DFT results

According to DFT-PBEsol, the Ta-Mo compound TaMo3 (P4/mmm) has an E_f of -0.13 eV per atom.
At the DFT-PBE level, the Co-Pd compound CoPd (P63/mmc) (remark: doubtful: it includes the strain energy of another functional's geometry) shows an E_f of 0.11 eV per atom.
According to PBE+D3, indium gallium aluminum nitride (InGaAlN3) (P3m1) has an E_f of -0.56 eV per atom.
At the WC level, TiSiO4 (titanium orthosilicate) (Cmmm) (remark: doubtful: it includes the strain energy of another functional's geometry) shows an E_f of -2.89 eV per atom.
According to SevenNet-0 (machine-learned potential), indium gallium selenide (InGaSe3) (R3c) has an E_f of -0.41 eV per atom.
According to DFT (r2SCAN), niobium iron boride (NbFeB) (P-62m) (remark: doubtful: it includes the strain energy of another functional's geometry) has an E_f of -0.45 eV per atom.
At the DFT-PBE level, the La-Pt compound LaPt (Cmcm) shows an E_f of -1.14 eV per atom. In the lab, it shows a formation enthalpy of -199 kJ/mol, or -1.03 eV/atom (298 K, high temperature calorimetry).
According to DFT (r2SCAN), scandium indium aluminum nitride (ScInAlN3) (P3m1) (remark: doubtful: it includes the strain energy of another functional's geometry) has an E_f of -1.05 eV per atom.
At the DFT-PBEsol level, Cd5PbS3Se3 (Cm) shows an E_f of -0.53 eV per atom.
According to LAK, TiCo (P-6m2) (remark: doubtful: it includes the strain energy of another functional's geometry) has an E_f of 0.32 eV per atom. Experimentally, TiCo (Pm-3m) has a formation enthalpy of -82.6 kJ/mol (298 K, direct synthesis calorimetry).
At the DFT-PBE level, HfSnO4 (P21/m) (P21/m order with 40% unlike pairs) (remark: doubtful: it includes the strain energy of another functional's geometry) shows an E_f of -2.42 eV per atom.
At the PET-OMat-S (machine-learned potential) level, titanium niobium nitride (Ti2Nb3N5) (P-6m2) shows an E_f of -1.29 eV per atom.